C5H8BF3N2 (P21/m): calculated and measured properties

Volume. Calculations give 8.79 Å³/atom with r²SCAN+rVV10. Measurements give 9.34 Å³/atom (173 K, diffraction).